crystal  space group  system  method  volume [Å³/atom]  experiment
MgCd2P2  P-3m1  -  WC  20  -
ReCaF$_6$  R$\bar{3}$  +2% biaxial strain in the (11-20) plane  PET-OMat-S (machine-learned potential)  19  -
AgGeSeS$_2$  C2/m  +1.5% biaxial strain in the (001) plane  r2SCAN+D3(BJ)  23  -
SrSb  Immm  -  optB88-vdW  39  -
TaLaBa$_2$O$_6$  C2/m  -  r²SCAN  16  -
CoPdO$_2$ delafossite  -  -  HSEsol+SOC  10  -
BaOCl  C2/m  -  PBEsol+D3  23  -
MgIn2SnAs4  I-42m  at 0.5 GPa  GGA-PBEsol  28  -
Ru$_2$HfAs$_2$  I4/mmm  -  MS-PBEl  16  -
InNbO4  F-43m  -  GGA-PBEsol  29  InNbO4 (P2/c): volume 11.96 Å³/atom (diffraction)
LiNa$_2$SbS$_4$  P$\bar{4}$2m  -  optB86b-vdW  36  -
Ga$_2$In$_3$MgO$_8$  Imm2  -  MACE-MPA-0 (machine-learned potential)  13  -
PbSiC  Cm  -  r²SCAN  23  -
cinnabar-type mercury selenide  P3$_1$21  -  PET-MAD-S 1.6 (machine-learned potential)  28  HgSe (F-43m): volume 27.98 Å³/atom (diffraction)
ZrCo$_2$Ge$_2$  I4/mmm  -0.8% biaxial strain in the (110) plane  PET-OMat-S (machine-learned potential)  15  -
Z phase (CrTaN)  -  -0.75% biaxial strain in the (001) plane  HSE  11  -
Al$_2$GeTe  I$\bar{4}$2d  -  r²SCAN  27  -
Ru$_2$MoNb$_3$  P4/mmm  -  MACE-MPA-0 (machine-learned potential)  16  -
Sn$_2$Cr  I4/mmm  -  PET-OMat-S (machine-learned potential)  19  Sn2Cr (Fddd): volume 19.60 Å³/atom (diffraction)
BiLiRb$_2$Cl$_6$  Fm$\bar{3}$m  -  HSE  29  -
GaCuNaBO$_4$  I$\bar{4}$  -  GGA-PBEsol  10  -
IrTi$_3$TaHf  R3m  -  GGA-PBEsol  17  -
Ni$_4$CoMn  Pmm2  at 20 GPa  PET-OMat-S (machine-learned potential)  10  -
ordered Mg$_{0.4}$Zn$_{0.6}$O  I$\bar{4}$m2  at 3 GPa  r²SCAN  12  -
BaLaTe2  C2/m  -  HSEsol  37  -
Zr$_2$B  R3m  -  HSE  17  -
RuMoNb$_2$  P4/mmm  -  GGA-PBEsol  16  -
In5P4Sb  R3m  -  GGA-PBEsol  27  -
SnV$_2$  I4/mmm  at 9 GPa  DFT-LDA  14  -
Zr$_3$N$_4$ (zirconium(IV) nitride)  R$\bar{3}$m  -  DFT-LDA  12  Zr3N4 (I-43d): volume 10.94 Å³/atom (diffraction)
SO$_2$ (sulfur dioxide)  P1  at 0.5 GPa  PET-MAD-S 1.6+D3(BJ) (machine-learned potential)  17  SO2 (Aea2) at ambient pressure: volume 18.45 Å³/atom (143 K, diffraction)
AlB$_2$N$_3$  I$\bar{4}$m2  at 3 GPa  r²SCAN  7  -